Computed values

TiMo₂Co₂Si₃ in Cmcm, No. 63 was studied in DFT (PBE), where its volume equals 13.3 Å3/atom.
SrZrO₃ in R3m, No. 160 was studied in DFT (PBE), where its volume equals 14.6 Å3/atom. Experimentally, SrZrO3 (Pnma) has a volume of 13.79 Å³/atom (diffraction).
T1-phase NaNbO₃ in Cmcm, No. 63 (-1.5% biaxial strain in the (001) plane) was studied in MS2 (remark: doubtful), where its directional harmonic mean hole mass ⟨1/mh*⟩⁻¹ equals 1.769 m_e.
GaAl₆N₇ in R3m, No. 160 (-1% biaxial strain in the (0001) plane) was studied in DFT (r2SCAN), where its theoretical VBM–CBM gap equals 3.34 eV.
Sn2CGe in R3m (+2.25% biaxial strain in the (0001) plane, other dimensions held) was studied in DFT (PBE) (remark: doubtful), where its average band velocity magnitude at EF equals 4.293 10⁵ m/s.
Within WC, Mg₂Lu in P6₃/mmc, No. 194 is found to have a lowest q = 0 optical phonon frequency ν_opt (minus sign if imaginary) of 33.73 cm-1.
Within HSE03, Ge₂Sc₂STe₄ in Cm, No. 8 is found to have a theoretical Eg (direct) of 1.467 eV.
MgSiO3 in R3c (+1.2% biaxial strain in the (0001) plane) was studied in DFT (r2SCAN), where its directional harmonic mean hole mass ⟨1/mh*⟩⁻¹ equals 1.814 m_e.
Within HSE06@PBE, KLaSn₂O₆ in Amm2, No. 38 (+2% biaxial strain in the (010) plane) is found to have a theoretical Eg (direct) of 2.814 eV.
cubic perovskite PbHfO₃ was studied in DFT (PBEsol), where its theoretical VBM–CBM gap equals 2.39 eV. Experimentally, PbHfO3 (perovskite, Pbam) has a band gap of 3.4 eV (optical measurement).
fluorite-type Al₂Cu (-2% biaxial strain in the (001) plane) was studied in DFT (PBEsol), where its DOS within ~0.2 eV of EF equals 0.277 states/eV per atom, its average band velocity magnitude at EF equals 11.20 10⁵ m/s and its E_strain equals 7.699 meV per atom.
Within DFT (PBEsol), Co₂Pd₂Mn in R3m, No. 160 is found to have a lattice constant a of 2.668 angstrom, a c of 31.16 angstrom, a D_calc of 9.998 g/cm^3, an average nearest-neighbour interatomic distance of 2.507 angstrom, a shortest Co–X distance (X in the first shell) of 2.405 angstrom and a distance from cobalt to the furthest atom in its first coordination sphere of 2.668 angstrom.
NbSTe in P-6m2 was studied in r2SCAN+D3(BJ), where its formation energy from the elements equals -0.84 eV atom⁻¹.
rock-salt CsCl (+1% uniaxial strain along [111]) was studied in CHGNet 0.3.0 (machine-learned potential), where its volume equals 45.3 Å3/atom. In the lab, unstrained CsCl (Fm-3m) shows a volume of 43.24 Å³/atom (diffraction).
Rb2LiBiCl6 in P4/mmm was studied in PBEsol+D3(BJ), where its theoretical Eg (direct) equals 1.123 eV.
Within PBE+D3(BJ), ZnPb₃O₄ in I4mm, No. 107 (remark: doubtful) is found to have a directional harmonic mean hole mass ⟨1/mh*⟩⁻¹ of 1.151 m_e.